We ran vdW-DF3-opt1 on monoclinic YAgS<sub>2</sub> (C2) and found that its calculated lowest direct band-gap energy E<sub>dir</sub> is 2.078 eV. We ran PET-OMat-S (machine-learned potential) on orthorhombic CuCrO<sub>2</sub> (Cmcm) (-3% uniaxial strain along [100]) (remark: doubtful) and found that its energy relative to the unstrained structure is 6.371 meV atom⁻¹ and its uniaxial stress (tension positive) is -5.836 GPa. When orthorhombic GdMoN<sub>3</sub> (Cmcm) is calculated with PBEsol+SOC, the magnetic moment is 1.39 μB/atom. We ran HSE06+D3(BJ) on monoclinic Hf<sub>2</sub>TaMoS<sub>4</sub>Se<sub>4</sub> (C2/m) (remark: not the ground state) and found that its calculated E<sub>g</sub> is 0.00 eV. When tetragonal CuAu<sub>2</sub>In (P4/mmm) is calculated with vdW-DF-C09 (remark: without LO-TO splitting), the highest optical phonon frequency at Γ is 178 cm^-1. When orthorhombic HgZn<sub>3</sub>SeTe<sub>3</sub> (Pmm2) (+2.25% shear strain between [100] and [010]) is calculated with Stillinger-Weber (force field) (remark: without LO-TO splitting), the highest optical phonon frequency at Γ is 305 cm^-1. When IrCu (R-3m) is calculated with hybrid DFT (HSE06), the elastic stiffness constant C<sub>13</sub> is 148.4 GPa, the elastic stiffness constant C<sub>33</sub> is 342.9 GPa, the elastic stiffness constant C<sub>44</sub> is 66.54 GPa, the Poisson's ratio (Voigt–Reuss–Hill average) is 0.324, the polycrystalline longitudinal sound velocity is 4.860 km/s and the S-wave velocity of the polycrystalline material is 2.479 km/s. When tetragonal BaO (P4<sub>2</sub>/mnm) is calculated with DFT (PBEsol), the elastic stiffness constant C<sub>11</sub> is 38.79 GPa, the elastic stiffness constant C<sub>12</sub> is 43.52 GPa, the elastic stiffness constant C<sub>13</sub> is 53.64 GPa, the elastic stiffness constant C<sub>33</sub> is 86.09 GPa and the elastic stiffness constant C<sub>44</sub> is 12.87 GPa. When tetragonal Mg<sub>2</sub>CdHgTe<sub>4</sub> (I-4) is calculated with BEEF-vdW, the Debye temperature derived from elastic moduli is 158.0 K. When wurtzite ZnTe (+2% biaxial strain in the (11-20) plane) is calculated with DFT (r2SCAN) (remark: without LO-TO splitting), the highest optical phonon frequency at Γ is 172 cm^-1. Experimentally, unstrained ZnTe (zinc blende, F-43m) has a highest zone-centre phonon of 177 cm⁻¹ (single crystal, 300 K, off-resonance Raman). We ran DFT (PBEsol) on monoclinic CdHg<sub>2</sub>ZnTeS<sub>3</sub> (Cm) and found that its calculated E<sub>g</sub> is 0.00 eV. We ran DD-RSH-CAM on monoclinic K<sub>4</sub>H<sub>2</sub>SeSI<sub>2</sub> (Pm) and found that its calculated E<sub>g</sub> is 6.00 eV. When MgCeCo2P2 (P-3m1) is calculated with DFT (PBEsol), the N(E) within ~0.2 eV of E<sub>F</sub> is 1.270 states/eV per atom, the modulus of rigidity (Hill average) is 80.48 GPa, the VRH Young's modulus is 202.7 GPa, the elastic stiffness constant C<sub>11</sub> is 257.9 GPa, the elastic stiffness constant C<sub>12</sub> is 95.24 GPa and the elastic stiffness constant C<sub>13</sub> is 81.13 GPa. We ran DFT (LDA) on monoclinic GaAl<sub>3</sub>Sb<sub>3</sub>As (Pm) and found that its lowest optical phonon frequency at Γ (imaginary shown as negative) is 45.37 cm^-1. We ran hybrid DFT (HSE06) on monoclinic Ag<sub>2</sub>P<sub>2</sub>O<sub>7</sub> (C2/m) and found that its calculated lowest direct band-gap energy E<sub>dir</sub> is 0.767 eV. We ran rev-vdW-DF2 on monoclinic Ti<sub>2</sub>Cu<sub>3</sub> (C2/m) (remark: doubtful: it includes the strain energy of another functional's geometry) and found that its E<sub>f</sub> is -0.05 eV atom⁻¹. Experiment gives Ti2Cu3 (P4/nmm) a formation enthalpy of -46.8 kJ/mol, or -0.09701 eV/atom (calorimetry). When rock-salt SnSe (Fm-3m) (+2.4% uniaxial strain along [110]) is calculated with DFT (LDA), the average volume per atom is 25.7 Å³ per atom. When unstrained SnSe (Fm-3m) is measured, the volume is 27.27 Å³/atom (diffraction). We ran HSEsol on tetragonal YAg<sub>2</sub>Zn<sub>2</sub> (I4/mmm) (-1.2% biaxial strain in the (110) plane) and found that its calculated E<sub>g</sub> is 0.00 eV. We ran DFT (PBEsol) on monoclinic InAl<sub>3</sub>P<sub>2</sub>SbAs (Cm) (remark: doubtful) and found that its average ε<sub>∞</sub> is 10.74 and its mean long-wavelength refractive index is 3.278. We ran DFT (PBEsol) on cubic NaRa<sub>2</sub>O<sub>6</sub>Br (Fm-3m) (remark: doubtful) and found that its directionally averaged hole effective mass (harmonic mean) is 2.587 m0. When orthorhombic Cs<sub>2</sub>CdS<sub>2</sub> (Ibam) is calculated with MS1, the E<sub>f</sub> is -1.07 eV atom⁻¹. When rhombohedral BaIr (R-3m) (at 2 GPa) is calculated with hybrid DFT (HSE06) (remark: doubtful), the magnetic moment is 0.48 μB/atom. When rhombohedral AlB<sub>5</sub>N<sub>6</sub> (R3) is calculated with HSE06+BSE, the refractive index n at 589 nm with electron-hole interaction is 2.099. When tetragonal Mo<sub>2</sub>Si (I4/mcm) is calculated with PET-MAD-S 1.6 (machine-learned potential), the average volume per atom is 14.3 Å³ per atom. We ran DFT (PBEsol) on PdIn2 (Fm-3m) and found that its average volume per atom is 21.4 Å³ per atom. We ran DFT (PBEsol) on AgIn2Sn (P4mm) and found that its N(E) within ~0.2 eV of E<sub>F</sub> is 0.391 states/eV per atom, its modulus of rigidity (Hill average) is 11.28 GPa, its VRH Young's modulus is 31.68 GPa, its elastic stiffness constant C<sub>11</sub> is 68.89 GPa, its elastic stiffness constant C<sub>12</sub> is 52.23 GPa and its elastic stiffness constant C<sub>13</sub> is 46.74 GPa. We ran DFT (r2SCAN) on Sr2LuBiO6 (C2/m) and found that its lattice constant a is 10.18 Å, its b lattice parameter is 5.908 Å, its unit cell dimension c is 5.932 Å, its mass density is 7.470 g/cm^3, its avg. NN distance r<sub>NN</sub> is 2.187 Å and its cell angle beta (conventional cell) is 125.3 deg. We ran hybrid DFT (HSE06) on monoclinic Na<sub>7</sub>LiS<sub>4</sub> (Pm) and found that its mass density is 2.024 g/cm^3, its avg. NN distance r<sub>NN</sub> is 2.714 Å, its lattice constant a is 7.054 Å, its b lattice parameter is 4.240 Å, its unit cell dimension c is 8.125 Å and its cell angle beta (conventional cell) is 91.34 deg. When antiperovskite Mn<sub>4</sub>N (+1% uniaxial strain along [001]) is calculated with PET-OMat-S (machine-learned potential), the average volume per atom is 10.6 Å³ per atom. Experimentally, unstrained Mn4N (Pm-3m) has a volume of 11.57 Å³/atom (diffraction). When tetragonal LiYSe<sub>2</sub> (P4/mmm) is calculated with B3LYP, the calculated E<sub>g</sub> is 1.46 eV. We ran DFT (PBEsol) on tetragonal CsRbK<sub>4</sub>Te<sub>2</sub>H<sub>2</sub> (I4/mmm) (remark: doubtful: the cell and its end members may not have kept one structure) and found that its energy relative to the composition-weighted average of RbK<sub>2</sub>TeH and CsK<sub>2</sub>TeH in their P4/mmm forms is -0.103 meV atom⁻¹. When monoclinic SrMgTi<sub>2</sub>SnO<sub>8</sub> (Cm) is calculated with DFT (PBEsol) (remark: without LO-TO splitting), the highest optical phonon frequency at Γ is 682 cm^-1.